Simulation summary

r2SCAN predicts that hexagonal diamond Sn [P63/mmc] (-0.5% biaxial strain in the (0001) plane) has a computed bandgap energy of 0.00 eV. In the lab, unstrained Sn (α (gray tin)) shows a band gap of 0.0 eV.
WC gives Zn3Si [Cmmm, #65] (on the lattice of Cu3Si) a computed bandgap energy of 0.00 eV.
HSE06 predicts that GeSc2STe3 [R3m] (-0.5% biaxial strain in the (0001) plane) has a computed bandgap energy of 0.00 eV.
LDA gives half-Heusler LiZnAs [F-43m, #216] (at 3 GPa) a computed bandgap energy of 0.86 eV. As measured, LiZnAs (F-43m) at ambient pressure has a band gap of 1.5 eV (direct).
HSE06 gives CaAu2AgZn2 [P-3m1, #164] (-3% biaxial strain in the (0001) plane) a computed bandgap energy of 0.00 eV.
HSE06 gives LaAuCo2 [R3m, #160] (remark: doubtful: it relaxed to a cell whose proportions differ from the given one's by over 8%) a computed bandgap energy of 0.00 eV.
PBEsol predicts that CaIrAl3 [I4mm, #107] has a computed bandgap energy of 0.00 eV.
optB88-vdW gives Sr2LuWO6 [C2/m, #12] (+4.5% shear strain between [100] and [010]) a computed bandgap energy of 0.00 eV.
HISS gives FeIn3 [P42/mnm, #136] (on the lattice of RuIn3) a computed bandgap energy of 0.00 eV.
HISS predicts that WCo2Cu [I4/mmm] has a computed bandgap energy of 0.00 eV.
HSE06 predicts that Ga2Al3P3As2 [R3m, #160] (+0.5% biaxial strain in the (0001) plane) has a computed bandgap energy of 1.96 eV.
HSE06 predicts that ordered Mg0.25Cd0.75O [P-43m, #215] (+0.75% uniaxial strain along [110]) has a computed bandgap energy of 1.81 eV.
HSE06 gives ordered Mg0.5Zn0.5O [R3m, #160] (+1.2% biaxial strain in the (10-10) plane) a computed bandgap energy of 3.17 eV. When Mg0.5Zn0.5O (alloy, P63mc) is measured, the band gap is 4.5 eV (film).
LDA gives 2H-NbSe2 (+1.5% shear strain between [1-100] and [0001]) a computed bandgap energy of 0.00 eV. In the lab, unstrained NbSe2 (P63/mmc) shows a band gap of 0 eV (a metal, no gap).
revTPSS predicts that WIr3 [Pm-3m] has a computed bandgap energy of 0.00 eV.
WC gives GeHfO3 [R3m, #160] a computed bandgap energy of 3.55 eV.